crystal  space group  theory  remark  enthalpy of formation [eV atom⁻¹]  experimental value
RbWN₂F  P4/mmm  DFT-r2SCAN  -  -0.89  -
NdCoO₃  Pm3̄m  DFT-PBEsol  -  -2.21  -
CaOsO₃  I4/mcm  DFT-PBE  -  -1.69  -
InPO₄  Cmmm  DFT-r2SCAN  -  -1.73  -
NiO  R3̄m  DFT (LDA)  doubtful: it includes the strain energy of another functional's geometry  -0.74  formation enthalpy -1.242 eV/atom (powder, 298 K, experimental value from Kubaschewski's thermochemical tables)
CaAl2  I4/mmm  DFT (LDA)  -  -0.17  CaAl2 (Fd-3m): formation enthalpy -100 kJ/mol
TiSiC2  P3m1  PET-OMat-S+D3(BJ) (machine-learned potential)  -  -0.14  -
ordered AlSe₀.₇₅S₀.₂₅  P3m1  optB88-vdW  -  -0.93  -